{"compound": "Rh2Pd7", "space_group": "Fmmm", "method": "OFR2", "remark": "doubtful", "net moment [μB per atom]": 0.43}
{"compound": "Cu₃AgNb₄O₁₂", "space_group": "P1, No. 1", "system": "at a pressure of 2.5 GPa", "method": "DD-RSH-CAM", "computed smallest direct gap [eV]": 2.538}
{"compound": "AsTe2", "space_group": "R-3m", "system": "on the lattice of AsSe2", "method": "r2SCAN+D4", "density of states within about 0.2 eV of the Fermi level [states/eV per atom]": 0.523}
{"compound": "Ruddlesden–Popper Li₂SrNb₂O₇", "space_group": "I4/mmm, No. 139", "measured": "volume 11.76 Å³/atom (diffraction)", "method": "SCAN", "volume [Å³ per atom]": 12.0}
{"compound": "Nb₃Al₂Mo₄", "space_group": "P3̄m1, No. 164", "system": "under uniaxial strain of -4.5% in the [11̄00] direction", "method": "PET-MAD-S 1.6 (machine-learned potential)", "energy relative to the unstrained cell [meV/atom]": 23.50, "uniaxial stress, positive in tension [GPa]": -10.39}
{"compound": "InScB₂N₄", "space_group": "P3m1, No. 156", "method": "DFT (PBEsol)", "remark": "without LO-TO splitting", "top optical phonon [cm⁻¹]": 1169}
{"compound": "Pd₂Se₃", "space_group": "R3̄, No. 148", "method": "MS-PBEl", "computed band gap [eV]": 0.00}
{"compound": "ScZrBi", "space_group": "I4/mmm, No. 139", "method": "MACE-MPA-0 (machine-learned potential)", "elastic constant C44 [GPa]": 23.69, "Poisson's ratio (Hill average)": 0.324, "longitudinal speed of sound in a polycrystal [km/s]": 3.777, "transverse speed of sound in a polycrystal [km/s]": 1.928, "elastic Debye temperature [K]": 221.6}
{"compound": "Pd₃Cd", "space_group": "Pm3̄m, No. 221", "system": "constrained to the Pd₃In lattice", "method": "LAK", "density of states within about 0.2 eV of the Fermi level [states/eV per atom]": 0.957}
{"compound": "FeCo₂Al₃", "space_group": "I4/mmm, No. 139", "method": "DFT (r2SCAN)", "lattice constant a [Å]": 3.999, "lattice constant c [Å]": 16.98, "density [g/cm³]": 6.229, "mean distance to the nearest neighbour [Å]": 2.442}
{"compound": "C₄H₁₂F₄O₂Se₂Sn₂", "space_group": "P1̄, No. 2", "system": "under uniaxial strain of -1.2% in the [100] direction", "method": "r2SCAN+D3(BJ)-ATM", "hole mass (harmonic mean over directions) [m_e]": 2.401}
{"compound": "Cu₃Co₄Ru", "space_group": "Cm, No. 8", "system": "constrained to the Rh₃Co₄Ru lattice", "method": "DFT (r2SCAN)", "net moment [μB per atom]": 1.10}
{"compound": "La₂Ni₄Sb₂CN", "space_group": "C2/m, No. 12", "system": "under uniaxial strain of +1.5% in the [010] direction", "method": "hybrid DFT (HSE06)", "volume [Å³ per atom]": 16.5}
{"compound": "Mn₂Co₃Ge", "space_group": "P6₃/mmc, No. 194", "measured": "a = 4.803, c = 7.739 Å (λ1, MgZn2 type)", "method": "DFT (PBEsol)", "density [g/cm³]": 8.370, "mean distance to the nearest neighbour [Å]": 2.411, "lattice constant a [Å]": 4.710, "lattice constant c [Å]": 7.421, "mean distance from the Mn site to its 16 nearest neighbours [Å]": 2.755}
{"compound": "CoNi3Cu2", "space_group": "P3m1", "system": "+2.4% uniaxial strain along [11-20]", "method": "mBEEF", "net moment [μB per atom]": 0.62}
{"compound": "MnRh₂WO₈", "space_group": "Cmmm, No. 65", "method": "PBEsol+DMFT", "largest lasting moment of a d shell in the paramagnet [μB]": 3.003, "largest instantaneous moment of a d shell [μB]": 3.172}
{"compound": "RbKS", "space_group": "Pnma, No. 62", "method": "DFT (r2SCAN)", "energy of formation [eV per atom]": -1.25}
{"compound": "Mn₂FeAs", "space_group": "F4̄3m, No. 216", "system": "under biaxial strain of +3% in the (110) plane, other dimensions fixed", "method": "DFT (PBEsol)", "remark": "doubtful", "density of states within about 0.2 eV of the Fermi level [states/eV per atom]": 0.781, "mean Fermi velocity [10⁵ m/s]": 1.636, "spin polarisation near the Fermi level [%]": 96.24, "largest spin moment on one atom [μB]": 2.739, "magnetocrystalline anisotropy (positive for an easy axis) [meV/atom]": 0.006, "magnetocrystalline anisotropy per volume (positive for an easy axis) [MJ/m³]": 0.077}
{"compound": "TiCo4Ge3", "space_group": "I4/mmm", "method": "PBEsol+SOC", "net moment [μB per atom]": 0.36}
{"compound": "PdAu₂InBi", "space_group": "P3m1, No. 156", "method": "HISS", "density of states within about 0.2 eV of the Fermi level [states/eV per atom]": 0.355}
{"compound": "CaCo₂Sn₇", "space_group": "I4/mmm, No. 139", "method": "hybrid DFT (HSE06)", "density of states within about 0.2 eV of the Fermi level [states/eV per atom]": 0.299}
{"compound": "Ba₂HfTaO₆", "space_group": "P4/mmm, No. 123", "system": "(110) plane strained biaxially by -2%", "method": "DFT (PBEsol)", "density of states within about 0.2 eV of the Fermi level [states/eV per atom]": 0.219, "energy relative to the unstrained cell [meV/atom]": 15.43, "mean in-plane stress, positive in tension [GPa]": -9.008}
{"compound": "La₅Ga₂Sn", "space_group": "I4/mcm, No. 140", "method": "DFT (PBEsol)", "lowest optical phonon at the zone centre (negative if imaginary) [cm⁻¹]": -26.24}
{"compound": "Ta₄Fe₂NiPdSn₄", "space_group": "I4̄, No. 82", "method": "DFT (PBEsol)", "bulk modulus [GPa]": 174}